Simulation summary

orthorhombic TaScO<sub>4</sub> (space group Cmc2<sub>1</sub>) by DFT-LDA (remark: doubtful: it includes the strain energy of another functional's geometry) → formation energy per atom -3.44 eV atom⁻¹
monoclinic Cd<sub>6</sub>S<sub>3</sub>Se<sub>2</sub>Te (space group Cm), uniaxial strain ε = +1.6% along [010] by PET-MAD-S 1.6+D3(BJ) (machine-learned potential) → mean atomic volume 27.6 Å3/atom
tetragonal Zn<sub>3</sub>S<sub>2</sub>Te (space group I-4m2), -1.5% (001) biaxial strain by Stillinger-Weber (force field) → strain energy E<sub>s</sub> 4.536 meV per atom, avg. in-plane stress (+ = tension) -2.124 GPa
orthorhombic MnPdPtCo (space group Pmmm), uniaxial strain ε = -0.8% along [010] by DFT (PBE) → magnetic moment 0.00 μB/atom
NbVO5 (space group Pmn21) by DFT (PBE) → mean atomic volume 13.5 Å3/atom
tetragonal AgK<sub>2</sub>F<sub>4</sub> (space group I4/mmm) by DFT (PBEsol) → mean atomic volume 17.4 Å3/atom; vs experiment: AgK2F4 (Cmce): volume 17.95 Å³/atom (200 K, diffraction)
Au (space group Fm-3m) by SCAN → mean atomic volume 17.4 Å3/atom; vs experiment: volume 16.96 Å³/atom (diffraction)
tetragonal Rb<sub>5</sub>PCl<sub>2</sub> (space group P4/mmm) by PET-MAD-S 1.6+D3(BJ) (machine-learned potential) → elastic constant C<sub>11</sub> 29.19 GPa, elastic constant C<sub>12</sub> 0.87 GPa, elastic constant C<sub>13</sub> 2.29 GPa, elastic constant C<sub>33</sub> 12.76 GPa, elastic constant C<sub>44</sub> -3.88 GPa
tetragonal SnInAg<sub>6</sub> (space group P4/mmm), +1% (001) biaxial strain by DFT (PBE) → calculated band gap 0.00 eV
tetragonal CrZr<sub>2</sub>B<sub>2</sub> (space group P4/mbm), +1% (001) biaxial strain by DFT (PBE) (remark: not the ground state) → cell parameter a 6.270 angstrom, lattice constant c 3.388 angstrom, ρ<sub>calc</sub> 6.385 g/cm³, mean nearest-neighbour distance 2.254 angstrom, distance from zirconium to the closest atom in its first coordination shell 2.527 angstrom, distance from zirconium to the furthest atom in its first coordination sphere 2.849 angstrom
NaCl-type HfC by DFT (PBEsol) (remark: without LO-TO splitting) → maximum zone-center phonon frequency (no LO-TO splitting) 456 1/cm
HAlO2 (space group Cmc21) by SevenNet-0+D3(BJ) (machine-learned potential) → mean atomic volume 7.9 Å3/atom; vs experiment: volume 8.16 Å³/atom (diffraction)
BaCaMn2Bi4 (space group P4mm), +2% biaxial strain in the (100) plane, other dimensions held by DFT (PBEsol) (remark: not the ground state) → spin polarization around the Fermi energy -19.55 %, largest atomic spin magnetic moment 3.724 Bohr magnetons, strain energy E<sub>s</sub> 5.518 meV per atom, avg. in-plane stress (+ = tension) 1.595 GPa
La2BiAlO6 (space group P4/mmm) by SevenNet-0 (machine-learned potential) → mean atomic volume 14.4 Å3/atom
tetragonal Al<sub>2</sub>GaInSb<sub>4</sub> (space group P-4m2), uniaxial strain ε = +1% along [110] by DFT (PBE) (remark: doubtful: the gap is so narrow that the bands may be inverted) → harmonic mean of the directional hole effective masses 0.049 m0
MoTe<sub>2</sub>, sheet, -1% in-plane biaxial strain by MACE-MPA-0 (machine-learned potential) → strain energy E<sub>s</sub> 2.859 meV per atom, mean normal membrane stress (tension positive) -1.267 N/m
trigonal Si<sub>8</sub>Ge<sub>3</sub>C<sub>3</sub>Sn<sub>2</sub> (space group P3m1) by DFT (PBE) → DOS near E<sub>F</sub> (about ±0.4 eV) 0.206 states/eV per atom
monoclinic Ti<sub>2</sub>GeSiO<sub>8</sub> (space group C2/m) by LAK → m<sub>e</sub>* 0.77 m0
rhombohedral SnCSi<sub>6</sub> (space group R3m), +1.5% (0001) biaxial strain, out-of-plane dimension fixed by PW91 (remark: doubtful) → DOS near E<sub>F</sub> (about ±0.2 eV) 0.083 states/eV per atom
cubic ZnO (space group F-43m) by DFT (PBE) → G<sub>VRH</sub> 39.50 GPa, polycrystalline Young's modulus (Hill) 107.4 GPa, elastic constant C<sub>11</sub> 153.7 GPa, elastic constant C<sub>12</sub> 114.2 GPa, elastic constant C<sub>44</sub> 62.66 GPa; vs experiment: ZnO (P63mc): Young's modulus 122 GPa (single crystal); ZnO (zincite, P63mc): shear modulus 44.2 GPa (polycrystal, 298 K, 99% dense, ultrasonic interferometry)
monoclinic Zn<sub>6</sub>HgO<sub>7</sub> (space group C2/m) by MACE-MPA-0 (machine-learned potential) (remark: without LO-TO splitting) → maximum zone-center phonon frequency (no LO-TO splitting) 489 1/cm
cubic AlAgK<sub>2</sub>Cl<sub>6</sub> (space group Fm-3m) by DFT (r2SCAN) → ν<sub>H</sub> 0.338, longitudinal wave velocity of the polycrystalline aggregate 4.228 km/s, transverse elastic wave velocity in the polycrystal 2.091 km/s, Debye characteristic temperature from elastic data 238.5 K
TiNbCo4 (space group F-43m), +2.4% biaxial strain in the (111) plane by DFT (PBEsol) → DOS near E<sub>F</sub> (about ±0.2 eV) 1.497 states/eV per atom, spin polarization around the Fermi energy -12.42 %, largest atomic spin magnetic moment 0.537 Bohr magnetons, avg. in-plane stress (+ = tension) 10.01 GPa
CdCl2-type NiCl<sub>2</sub> (space group R-3m), -1% (0001) biaxial strain by r²SCAN+rVV10 (remark: without LO-TO splitting) → maximum zone-center phonon frequency (no LO-TO splitting) 283 1/cm